VYO4 (P4/nbm) by r2SCAN meta-GGA => volume per atom 11.7 Å³/atom; vs experiment: VYO4 (I41/amd): volume 13.28 Å³/atom (diffraction)
K2PbCu(NO2)6 (Fmmm) by r2SCAN meta-GGA => volume per atom 13.7 Å³/atom; vs experiment: K2PbCu(NO2)6 (Fm-3): volume 13.81 Å³/atom (diffraction)
Ir2Rh3V4 (C2/m) by r2SCAN meta-GGA => volume per atom 13.6 Å³/atom
NiMg2 (I4/mcm) by r2SCAN meta-GGA => volume per atom 16.8 Å³/atom; vs experiment: NiMg2 (P6222): volume 17.17 Å³/atom (diffraction)
C12H17AlK4O18 (P-1) by r2SCAN+rVV10 => volume per atom 10.0 Å³/atom
ZnPtNi14 (Amm2) by r2SCAN meta-GGA => volume per atom 11.1 Å³/atom
wurtzite CdO by r2SCAN meta-GGA => volume per atom 16.2 Å³/atom; vs experiment: CdO (Fm-3m): volume 12.94 Å³/atom (diffraction)
leningradite V2Cu3PbO8Cl2 by r2SCAN+U => volume per atom 14.5 Å³/atom; vs experiment: volume 14.53 Å³/atom (diffraction)